| Compound | Space group | System | Theory | Remark | Result | experiment |
|---|---|---|---|---|---|---|
| TiNb3O8 | Immm | at 8 GPa | DFT (PBEsol) | - | volume 11 Å³/atom | - |
| LaTiSc2O6 | P-3m1 | - | SevenNet-0 (machine-learned potential) | without LO-TO splitting | highest zone-center phonon 662 cm-1 | - |
| In₂Ni₃Ag₃Sb₂ | Pmm2, orthorhombic | - | DFT (PBEsol) | - | formation energy 0.0 eV/atom | - |
| Nb₂TiN₃ | I4/mmm, tetragonal | in the unit cell of HfNb₂N₃ | DFT (PBEsol) | - | density of states within about 0.2 eV of the Fermi level 0.516 states/eV per atom | - |
| Ba₃SiSe | Pm3̄m, cubic | - | DFT (PBE) | - | formation energy -0.6 eV/atom | - |
| H₄MgO₂BrCl | Cm, monoclinic | - | hybrid DFT (HSE06) | - | calculated smallest direct gap 5.736 eV | - |
| TaWMoP3 | P-6 | - | DFT (PBEsol) | - | volume 15 Å³/atom | - |
| GaCu₇ | P2/m, monoclinic | - | PET-OMAD-S (machine-learned potential) | without LO-TO splitting | highest zone-center phonon 249 cm-1 | - |
| HfZr3Si4 | Pm | - | DFT (LDA) | - | formation energy -1.0 eV/atom | - |
| CdZnSe2 | P3m1 | - | PBE0 | - | calculated band gap 2.2 eV | CdZnSe2 (alloy, F-43m): band gap 2.1 eV (experimental value quoted from Adachi's 2009 compilation) |
| wurtzite CdTe | P63mc | - | GLLB-SC | - | calculated smallest direct gap 1.501 eV | CdTe (P63mc): band gap 1.47 eV (film, UV-Vis absorption) |
| Ti₂WHfSi₄ | Pm, monoclinic | uniaxially strained by -0.8% along [100] | DFT (PBEsol) | - | lattice constant a 4.958 Å; lattice constant b 3.717 Å; lattice constant c 6.458 Å; density 7.958 g/cm³; mean distance to the nearest neighbour 2.481 Å; shortest distance from Si to its first shell of neighbours 2.397 Å | - |